Calculated properties

When Mg₄O₅Ti (space group #13) is calculated with r2SCAN+U, the cell volume per atom is 9.5 Å³/atom.
When C₄NbTi₃ (space group #139) is calculated with anisotropic Eliashberg theory in r2SCAN, the anisotropic Migdal–Eliashberg critical temperature T_c calculated with r²SCAN is 1.0 K.
We ran r2SCAN+rVV10 on the (301) surface of Li3SrTa4O12 (space group Im-3) and found that its specific surface energy is 1.39 J/m^2.
We ran HSE on Bi₂MoO₆ (space group #29) and found that its computed smallest direct gap is 3.25 eV and its computed energy gap including spin-orbit interaction is 3.20 eV. In experiments on it, the band gap is 2.54 eV (orthorhombic Aurivillius, powder, UV-vis diffuse reflectance).
When orthorhombic O₂W (space group #62) (temperature: 300) is calculated with Boltzmann equation in r2SCAN, the directionally averaged lattice contribution to the thermal conductivity at 300 K (DFT, r2SCAN) is 26.3 W/(m K), the lattice thermal conductivity along the least conductive direction at 300 K (BTE, r2SCAN) is 20.85 W/(m K), the κ_L,max/κ_L,min at 300 K (r2SCAN, BTE) is 1.48, the average phonon linewidth-to-frequency ratio at 300 K from the Boltzmann transport equation with r2SCAN is 0.50 % and the wave-like tunneling fraction of the lattice thermal conductivity at 300 K from the Boltzmann transport equation with r2SCAN is 0.87 %.
We ran r2SCAN+rVV10 on Cu₄K₂Si₃Te₉ (space group #204) and found that its D_calc is 4.58 g/cc, its signed distance to the hull of all other phases (positive above) is 71 meV per atom and its energy of cohesion is 3.34 eV atom⁻¹.
We ran r²SCAN on C₇Nb₃Ta₁₀Ti (space group #143) and found that its D_calc is 12.71 g/cc, its signed distance to the hull of all other phases (positive above) is 5 meV per atom, its energy of cohesion is 8.15 eV atom⁻¹ and its density of states at the Fermi energy is 0.16 per eV per atom.
When Hf2CCl2 (space group P-3m1) is calculated with r2SCAN+D4, the net spin moment is 0.00 μB/atom.